Task: estimate the r2SCAN+D3(BJ) result for Zn2GeSn3O6 (space group Cm) (remark: doubtful: it includes the strain energy of another functional's geometry).
Answer: heat of formation -1.36 eV per atom

Task: estimate the PBEsol+D3(BJ)-ATM result for CFN (space group Pmmn) (remark: doubtful: it relaxed to a cell whose proportions differ from the given one's by over 8%).
Answer: heat of formation -0.05 eV per atom

Task: estimate the r2SCAN+D3(BJ) result for C26H16O2 (space group P2/c).
Answer: heat of formation -0.09 eV per atom

Q: What does r²SCAN give for PtNiGeSi (space group Pm)?
A: The heat of formation is -0.48 eV per atom.

Q: What does r2SCAN+D3(BJ)-ATM give for C8H10INO (space group P-1)?
A: The heat of formation is -0.26 eV per atom.

Task: estimate the HSE06 result for Cu2Mn2TeO6 (space group C2/m) (remark: not the ground state).
Answer: heat of formation -1.11 eV per atom

Q: What does rSCAN give for YSc3In2N6 (space group Amm2)?
A: The heat of formation is -1.37 eV per atom.

Q: What does SevenNet-0 (machine-learned potential) give for Ga2PSb (space group P3m1) (ordering with P3m1 symmetry, 12% of pairs unlike)?
A: The heat of formation is -0.22 eV per atom.

Q: What does LDA give for ZnCdSn2O6 (space group R3) (remark: doubtful: it includes the strain energy of another functional's geometry)?
A: The heat of formation is -1.64 eV per atom.

Task: estimate the RPA@PBEsol result for Pt3Al (space group Cmmm) (remark: doubtful: it includes the strain energy of another functional's geometry).
Answer: heat of formation -0.60 eV per atom
Experimentally, Pt3Al (P4/mbm) has a formation enthalpy of -280 kJ/mol, or -0.7255 eV/atom (quoted from the de Boer 1988 and Pretorius 1991 compilations).

Task: estimate the r²SCAN result for Sb2WO6 (space group C2/m) (remark: doubtful: it includes the strain energy of another functional's geometry).
Answer: heat of formation -1.75 eV per atom

Task: estimate the HSE06 result for Mg2Cd2SSe2Te (space group Amm2) (remark: doubtful: it includes the strain energy of another functional's geometry).
Answer: heat of formation -1.00 eV per atom

Task: estimate the PET-OMat-S (machine-learned potential) result for TaTiMo5Pd (space group Immm).
Answer: heat of formation 0.00 eV per atom

Q: What does HSE06 give for AgAlTe2 (silver aluminum telluride) (space group Amm2) (remark: doubtful: it includes the strain energy of another functional's geometry)?
A: The heat of formation is -0.38 eV per atom.

Task: estimate the r²SCAN result for Sc4InSnC2 (space group P-6m2).
Answer: heat of formation -0.78 eV per atom

Q: What does PBEsol give for AuIn (space group P21/m) (remark: doubtful: it relaxed to a cell whose proportions differ from the given one's by over 8%)?
A: The heat of formation is -0.22 eV per atom.
Experimentally, AuIn (phase not stated) has a formation enthalpy of -10.8 kcal/mol (298.15 K).